First-principles data

formula & symmetry & system & method & remark & result & expt. \\
\hline
CoFe$_2$Mn & #187 & - & DFT-PBE & doubtful & electronic density of states near the Fermi level (within about 0.4 eV) 1.292 states/eV per atom; spin polarization near the Fermi level -6.05 %; largest local spin magnetic moment μ$_{spin}$ 1.391 μB & - \\
Fe$_6$NiPt & #123 & 1 + 1 superlattice & DFT-PBEsol & - & electronic density of states near the Fermi level (within about 0.4 eV) 1.032 states/eV per atom; spin polarization near the Fermi level -46.53 %; largest local spin magnetic moment μ$_{spin}$ 2.687 μB & - \\
MoNbNi$_6$ & #11 & 2 + 2 superlattice & SCAN & - & electronic density of states near the Fermi level (within about 0.4 eV) 0.679 states/eV per atom & - \\
CFY$_2$ & #166 & - & DFT (LDA) & - & electronic density of states near the Fermi level (within about 0.4 eV) 0.349 states/eV per atom & - \\
C$_2$N$_2$Nb$_3$Ta & #25 & 1 + 1 superlattice & revPBE & - & electronic density of states near the Fermi level (within about 0.4 eV) 0.422 states/eV per atom & - \\
S$_8$Sn$_2$WZr & #12 & - & DFT (r2SCAN) & - & electronic density of states near the Fermi level (within about 0.4 eV) 0.357 states/eV per atom & - \\
As$_4$CdHg & #17 & 2 + 2 superlattice & LAK & doubtful & electronic density of states near the Fermi level (within about 0.4 eV) 0.089 states/eV per atom & - \\
Li2Mg2BiAs & P21/m & 4 + 4 superlattice & DFT-PBE & - & electronic density of states near the Fermi level (within about 0.4 eV) 0.129 states/eV per atom & - \\
HfZr2MoC4 & Cm & - & DFT-PBEsol & - & electronic density of states near the Fermi level (within about 0.4 eV) 0.333 states/eV per atom & - \\
L21 InMnNi$_2$ & - & - & revPBE & - & electronic density of states near the Fermi level (within about 0.4 eV) 0.665 states/eV per atom; spin polarization near the Fermi level -31.55 %; largest local spin magnetic moment μ$_{spin}$ 3.412 μB & ordered moment 3.7 μB (for Mn, 15 K, XMCD) \\
AlAu$_2$O$_4$Pb & #187 & 2 + 2 superlattice & rev-vdW-DF2 & - & electronic density of states near the Fermi level (within about 0.4 eV) 0.251 states/eV per atom & - \\
Sb & #191 & - & DFT-PBEsol & - & electronic density of states near the Fermi level (within about 0.4 eV) 0.552 states/eV per atom & - \\